First-principles data

ordered Cs14Hg0.5Zn3.5P7 (space group R-3); HSE; formation energy from the elements: -0.40 eV/atom
ZnBe15O16 (space group R3m); r²SCAN; theoretical VBM–CBM gap: 2.52 eV
ordered Ga0.2Al0.8Sb (space group Imm2); r²SCAN+rVV10; cell volume per atom: 29.0 Å3/atom
SiO2 (silica) (space group P6122); r²SCAN; theoretical direct band gap: 6.28 eV [observed: SiO2 (P42/mnm): optical gap 8.75 eV (single crystal, 290 K, optical absorption threshold)]
Zr2MoN2 (space group I4/mmm); GGA-PBEsol; density ρ: 8.08 g/cc; energy relative to competing phases: 20 meV per atom; N(E_F): 0.32 per eV per atom
Rb2ZnAlAs2Br (space group I-4m2), temperature: 300; r²SCAN; c-axis lattice thermal conductivity at room temperature from the Boltzmann transport equation with r2SCAN: 0.54 W/m-K
TaB2 (tantalum diboride) (space group R-3m); GGA-PBEsol; cell volume per atom: 9.2 Å3/atom [observed: TaB2 (P6/mmm): volume 8.90 Å³/atom (diffraction)]
Pb4Sn2SbAsO13 (space group C2), (0 0 1) facet; r²SCAN; surface energy: 0.83 J m⁻²